DFT results

According to r2SCAN+D3(BJ), epsilon-InSe (uniaxially strained by -3% along [0001], zero transverse strain) has a calculated smallest direct gap of 0.648 eV. Experiment gives unstrained InSe (P-6m2) a band gap of 1.31 eV (4 K, near-band-edge photoluminescence peak).
According to PBEsol, monoclinic AgCsO$_2$ (C2/c, No. 15) (remark: doubtful) has a hole mass (harmonic mean over directions) of 2.826 m_e.
At the PBEsol level, monoclinic Os$_2$Ca$_2$Si$_2$C (C2/m, No. 12) shows a transverse speed of sound in a polycrystal of 2.968 km/s and an elastic Debye temperature of 381.4 K.
At the LDA level, CdI2-type VI$_2$ (P$\bar{3}$m1, No. 164) (uniaxially strained by +3% along [1$\bar{1}$00], zero transverse strain) shows a net magnetic moment of 1.00 μB/atom.
According to PBEsol, tetragonal NiCo$_3$Fe$_2$ (P4mm, No. 99) has a formation energy of 0.03 eV/atom.
According to vdW-DF, hexagonal Ga$_3$AlCo$_6$Sr$_2$ (P$\bar{6}$m2, No. 187) has a density of states within about 0.4 eV of the Fermi level of 1.197 states/eV per atom, a spin polarisation near the Fermi level of -54.94 % and a largest spin moment on one atom of 0.747 μB.
At the PBEsol+DMFT level, tetragonal CoFe$_2$Ge (P4/mmm, No. 123) shows a calculated band gap of 0.00 eV.
According to CHGNet 0.3.0 (machine-learned potential), α-VBiPbO$_5$ (under an applied pressure of 10 GPa) has a volume of 13.6 Å³/atom.
According to PET-OMat-S (machine-learned potential), tetragonal Al$_7$Ag (P4/mmm, No. 123) has a formation energy of 0.01 eV/atom.
According to optPBE-vdW, SrCaMgTeO6 (Cm) has an elastic Debye temperature of 508.7 K.
According to r2SCAN, KNa2PO3S (Cm) (-1% biaxial strain in the (001) plane) has a lowest optical phonon at the zone centre (negative if imaginary) of 91.85 cm⁻¹, a mean electronic relative permittivity of 2.657 and a long-wavelength refractive index (mean over directions) of 1.630.
At the HSE06 level, BaIrRhO6 (P312) (+1% uniaxial strain along [0001], other dimensions held) shows a lowest optical phonon at the zone centre (negative if imaginary) of 76.39 cm⁻¹.
According to HSE06, InGa3Al2Sb6 (Cm) (remark: doubtful: it includes the strain energy of another functional's geometry) has an energy of mixing from Ga2AlSb3 and In2AlSb3 in the Cm structure of 6.154 meV/atom.
According to r2SCAN, triclinic Sn$_2$K$_2$TeSe$_5$ (P1, No. 1) (remark: without LO-TO splitting) has a highest zone-center phonon frequency of 246 cm-1.
At the SevenNet-l3i5 (machine-learned potential) level, cubic In$_2$Ni (Fm$\bar{3}$m, No. 225) shows a volume of 20.3 Å³/atom.
At the GFN1-xTB (tight binding) level, monoclinic Ge$_4$SnSi$_2$C (Pm, No. 6) shows a volume of 20.2 Å³/atom.